| Formula | Symmetry | System | Functional | Remark | Result | observed |
|---|---|---|---|---|---|---|
| PdNi2Ga | P4/mmm | -1.6% biaxial strain in the (110) plane | r2SCAN | - | lowest optical phonon at the zone centre (negative if imaginary) 133.4 cm⁻¹ | - |
| BaIr2Ni | R3m | - | MACE-MPA-0 (machine-learned potential) | - | elastic constant C44 9.90 GPa; Poisson's ratio (Hill average) 0.342 | - |
| rhombohedral Zn3Mg2O5 | No. 160 | - | OFR2 | - | hole mass (harmonic mean over directions) 0.819 m_e | - |
| tetragonal VLiBeO4 | No. 82 | (100) biaxial strain, ε = +1.5% | PBEsol | - | static permittivity 8 | - |
| chalcopyrite magnesium silicon diphosphide | - | uniaxially strained by +2% along [110] | SevenNet-0 (machine-learned potential) | - | volume 21 Å³/atom | unstrained MgSiP2 (I-42d): volume 20.65 Å³/atom (diffraction) |
| Rb2PtSe2 | Immm | +3.6% biaxial strain in the (100) plane, other dimensions held | r2SCAN | without LO-TO splitting | top optical phonon 204 cm-1 | - |
| orthorhombic TiZrGe2O8 | No. 21 | - | HSE06 | - | calculated smallest direct gap 4.440 eV | - |
| Hg3Cd3S5Se | P3m1 | - | PBEsol | - | elastic constant C44 13.73 GPa; Poisson's ratio (Hill average) 0.376; longitudinal speed of sound in a polycrystal 3.538 km/s; transverse speed of sound in a polycrystal 1.577 km/s; elastic Debye temperature 179.8 K | - |
| monoclinic ScMgTlI2Br4 | No. 5 | - | r2SCAN | - | energy of formation -1.6 eV/atom | - |
| orthorhombic RhIrW2 | No. 25 | - | HSE06 | - | bulk modulus 352 GPa | - |
| SrAg2PbGe | Imm2 | - | HSE06 | without LO-TO splitting | top optical phonon 200 cm-1 | - |
| trigonal In3Pd2 | No. 164 | (0001)-plane biaxial strain: -2.4%, cell clamped out of plane | SCAN | doubtful: the k-mesh, or the interpolation on it, may be too coarse | energy relative to the unstrained cell 23.35 meV/atom; mean in-plane stress, positive in tension -7.570 GPa | - |
| orthorhombic SrCd2S3 | No. 71 | - | PBEsol | - | energy of formation -1.1 eV/atom | - |
| orthorhombic Ru3AlTa | No. 63 | - | PBEsol | - | volume 14 Å³/atom | - |
| monoclinic ZnMg5S2Te4 | No. 8 | - | HISS | - | mean electron mass 0.23 m_e | - |
| LiHfIrSn | F-43m | - | B3PW91 | - | calculated band gap 2.7 eV | - |